WC predicts that wurtzite aluminium phosphide [P6_3mc, no. 186] (under biaxial strain of -3.6% in the (11-20) plane) has a calculated band gap of 1.06 eV. In the lab, unstrained AlP (F-43m) shows a band gap of 2.45 eV (300 K). DFT (r2SCAN) gives monoclinic HfZr2TiO8 [P2/m, no. 10] (under biaxial strain of -1% in the (001) plane) an atomic volume of 12.1 Å^3/atom. DFT-PBEsol predicts that rhombohedral SnSSe [R3m, no. 160] ([1-100] axis strained uniaxially by +1.6%) has an average transverse strain of -0.353 %. GFN1-xTB (tight binding) gives monoclinic WMo3S5Se3 [Cm, no. 8] (under biaxial strain of +0.8% in the (100) plane) a calculated Eg (direct) of 1.560 eV. DFT (r2SCAN) predicts that Al4SbAs3 [P-43m] (remark: doubtful) has a static relative permittivity of 10.7. SevenNet-l3i5 (machine-learned potential) gives monoclinic SnGeSi2O8 [P2/m, no. 10] an incompressibility of 229 GPa. DFT-PBE predicts that Mg2STe [P3m1] has an atomic volume of 28.3 Å^3/atom. SevenNet-0 (machine-learned potential) gives rhombohedral ordered Mg0.8Zn0.2O [R-3m, no. 166] an incompressibility of 142 GPa. DFT (r2SCAN) predicts that Ag5Cu2In5 [P3m1] has a DOS within ~0.4 eV of EF of 0.331 states/eV per atom. DFT-PBE gives aluminum antimonide (constrained to the GaSb lattice) an incompressibility of 50 GPa. Measurements on unstrained AlSb (F-43m) find a bulk modulus of 58.2 GPa. vdW-DF predicts that HfTaNbC3 [P3m1] (remark: doubtful: it includes the strain energy of another functional's geometry) has an enthalpy of formation of -0.85 eV per atom. DFT-PBEsol gives cubic ordered In0.75Ga0.25N [P-43m, no. 215] (under biaxial strain of +1.5% in the (001) plane) an atomic volume of 14.5 Å^3/atom. DFT (r2SCAN) predicts that orthorhombic Pb2GaNbO6 [Amm2, no. 38] has an orientationally averaged effective hole mass (harmonic average) of 0.598 m₀, a Hill shear modulus of 40.93 GPa and a Hill-averaged Young's modulus of 110.5 GPa. DFT-PBEsol gives hexagonal CaCuP [P6_3/mmc, no. 194] ([0001] axis strained uniaxially by +3%) an atomic volume of 18.2 Å^3/atom. GW (G0W0@PBE) gives cubic titania [Fd-3m, no. 227] (under 4.5 GPa pressure) a calculated Eg (direct) of 5.752 eV. Measurements on TiO2 (anatase, I41/amd) at ambient pressure find a smallest direct gap of 3.98 eV (experiment quoted from earlier work). DFT-PBE predicts that trigonal BeZnO2 [P3m1, no. 156] (-1.5% axial strain along [1-100] at fixed cross-section) has a calculated band gap of 2.13 eV. DFT-PBE gives cubic SiC7 [P-43m, no. 215] (+2.4% biaxial (001) strain at constant perpendicular cell length) a lowest optical phonon frequency at Γ (imaginary shown as negative) of 518.3 cm^-1. DFT-PBE predicts that L12 Fe3Ni [Pm-3m, no. 221] has a DOS within ~0.2 eV of EF of 1.276 states/eV per atom, a ⟨vF⟩ of 2.811 10⁵ m/s, a spin polarization near the Fermi level of -8.31 % and a maximum local spin moment of 2.207 μB. DFT-PBEsol predicts that corundum-type indium(III) oxide (+2.25% axial strain along [11-20] at fixed cross-section) (remark: doubtful) has an energy relative to the unstrained structure of 5.186 meV per atom. rVV10 gives SnCl4 [P2/c] a calculated band gap of 1.90 eV. AM05 gives a sheet of TaAsCl (+1.6% uniaxial strain along the shortest lattice vector) (remark: doubtful: the cells may differ in a second way, such as a distortion that only some of them made, so their differences needn't come from the stated change) a workfunction of 4.96 eV. DFT-PBEsol gives tetragonal Li4AsH [I4_1/a, no. 88] an incompressibility of 29 GPa. PET-OMAD-S (machine-learned potential) predicts that Hg3S2Se [P3m1] has a lowest optical phonon frequency at Γ (imaginary shown as negative) of 18.90 cm^-1. DFT-PBE predicts that trigonal Mg3SSeTe [P3m1, no. 156] ([11-20] axis strained uniaxially by -1%) has an orientationally averaged effective hole mass (harmonic average) of 0.469 m₀, an energy relative to the unstrained structure of 0.405 meV per atom and a uniaxial stress (+ tensile, − compressive) of -0.460 GPa.